Simulation summary

Compound; Symmetry; Case; Theory; Remark; Result; experiment
tetragonal cesium lead iodide; -; -; PET-MAD-S 1.6 (machine-learned potential); -; "GH 6.60 GPa; polycrystalline Young's modulus (Hill) 17.40 GPa; energy relative to the Pnma phase 20.59 meV/atom; Hill-averaged Poisson ratio 0.319; aggregate compressional wave velocity VP 2.259 km/s; transverse sound velocity vt of the polycrystalline aggregate 1.165 km/s"; -
Fe2Ni5Pd5; Pmm2, #25; Pmm2 order with 67% unlike pairs; EAM (force field); -; "GH 49.63 GPa; polycrystalline Young's modulus (Hill) 134.7 GPa; energy per atom referenced to the Pmmm-ordered phase with 67% unlike pairs 0.229 meV/atom; Hill-averaged Poisson ratio 0.357; aggregate compressional wave velocity VP 4.706 km/s; transverse sound velocity vt of the polycrystalline aggregate 2.220 km/s"; -
HfVBr6; P-31m; spins up-up-down; rev-vdW-DF2+SOC; -; total magnetic moment per atom 0.1 μ_B/atom; -
CoGe2; Cmce; +1.5% biaxial strain in the (100) plane; r2SCAN; -; "DOS near EF (about ±0.4 eV) 0.417 states/eV per atom; strain energy 5.196 meV/atom; avg. in-plane stress (+ = tension) 3.932 GPa"; -
H5AsCl2; Imm2, #44; -; vdW-DF2; -; CBM effective mass 0.44 mₑ; -
BaSnO3 (barium stannate); R-3, #148; -; rigid-ion Morse (force field); -; V/N 16 Å³ per atom; BaSnO3 (Pm-3m): volume 13.87 Å³/atom (diffraction)
Co2Si3; P-3m1; -; PET-OMat-S (machine-learned potential); -; V/N 12 Å³ per atom; -
Zr2TiCrN4; Imma, #74; -; r2SCAN; -; calculated band-gap energy 0.0 eV; -
IrIn2BiO8; Cmmm, #65; -; r2SCAN; -; "lattice parameter a 6.746 angstrom; b-axis length 6.927 angstrom; lattice parameter c 6.558 angstrom; density 8.224 g/cm3; nearest-neighbor distance averaged over all atoms 2.016 angstrom; smallest first-neighbour distance of indium 2.122 angstrom"; -
C14H8S2; P21/c; at 8 GPa; HSE06+D3; -; "maximum first-shell S–neighbour separation r_max 1.704 angstrom; (V − V0)/V0 -25.12 %"; -
Li5PSe; P4/mmm, #123; -; PBEsol; -; static dielectric constant κ 16; -
Ni7Ga; I4/mmm, #139; -; HSE06; -; calculated band-gap energy 0.0 eV; -
Ag3Cu5; P2/m, #10; +3% biaxial strain in the (001) plane; EAM (force field); -; "strain energy 1.489 meV/atom; avg. in-plane stress (+ = tension) 0.430 GPa"; -
CrAu5; C2/m, #12; -1% uniaxial strain along [001]; BEEF-vdW; -; total magnetic moment per atom 0.0 μ_B/atom; -
Sr3Ga3Ge2TaO14; P321, #150; -; SCAN; doubtful: it includes the strain energy of another functional's geometry; heat of formation -2.6 eV per atom; -
Fe5Ni6Al; Immm, #71; -; PBEsol; -; B0 206 GPa; -
MnFe4Pd2Ni; P4/mmm; +2.4% uniaxial strain along [100]; r2SCAN; -; "lattice parameter c 14.39 angstrom; density 8.690 g/cm3; nearest-neighbor distance averaged over all atoms 2.603 angstrom; smallest first-neighbour distance of nickel 2.515 angstrom; maximum first-shell Ni–neighbour separation r_max 2.734 angstrom; mean ε_trans -0.679 %"; -
TaPt3; Pmmn, #59; -; LDA; -; DOS near EF (about ±0.4 eV) 0.540 states/eV per atom; -
W6NiGa; Pm-3, #200; +2.4% biaxial strain in the (110) plane; PET-MAD-S 1.6 (machine-learned potential); -; V/N 15 Å³ per atom; -
Mg2Ag3PdAl4; P1, #1; -; r2SCAN; -; maximum first-shell Pd–neighbour separation r_max 3.053 angstrom; -
Ba2IrZnSe6; Fm-3m, #225; -; PBEsol; -; frequency of the lowest Γ-point optical mode (negative values denote imaginary frequencies) -76.80 cm^-1; -
wolframite nickel tungstate; -; +4.5% uniaxial strain along [010]; HSE06; -; total magnetic moment per atom 0.3 μ_B/atom; -
SrAu3Ga; I4mm; -; vdW-DF3-opt2; -; DOS near EF (about ±0.2 eV) 0.417 states/eV per atom; -
SrCrS2; P4/nmm, #129; -; PBEsol; -; "DOS near EF (about ±0.2 eV) 0.232 states/eV per atom; spin polarization near EF 11.72 %; highest spin magnetic moment among all atomic sites 3.233 μB; magnetocrystalline anisotropy K per atom (K > 0 for an easy axis) 0.044 meV/atom; magneto-crystalline anisotropy energy (MAE) per volume (positive values favour an easy axis) 0.330 MJ/m³; orbital moment of the most magnetic element -0.021 μB"; -
Si2C3; C2/m, #12; +2% uniaxial strain along [100]; GLLB-SC; -; CBM effective mass 0.61 mₑ; -
LiBa2AuAs2; P-6m2, #187; -; N12; -; B0 45 GPa; -
La2GeBr2; P-3m1, #164; -; r2SCAN+D3(BJ); -; CBM effective mass 0.37 mₑ; -
MnPtCu2; P4/mmm, #123; -; PBEsol; -; "DOS near EF (about ±0.2 eV) 0.354 states/eV per atom; mean Fermi speed 5.301 10⁵ m/s; spin polarization near EF -23.71 %; GH 74.14 GPa; polycrystalline Young's modulus (Hill) 195.6 GPa; elastic stiffness coefficient c11 248.4 GPa"; -
Ti4GaS8; F-43m, #216; -; BLYP; -; heat of formation -1.4 eV per atom; -
In7N2PAs4; Imm2, #44; at 3 GPa; optPBE-vdW; -; V/N 24 Å³ per atom; -
NaSr3Ta2O9; P-3m1, #164; -; PBEsol; without LO-TO splitting; ω_max(Γ) 852 cm^-1; -
GdSn; Pm-3m, #221; -; HSE06; -; "DOS near EF (about ±0.2 eV) 0.984 states/eV per atom; spin polarization near EF 56.16 %; highest spin magnetic moment among all atomic sites 7.371 μB"; -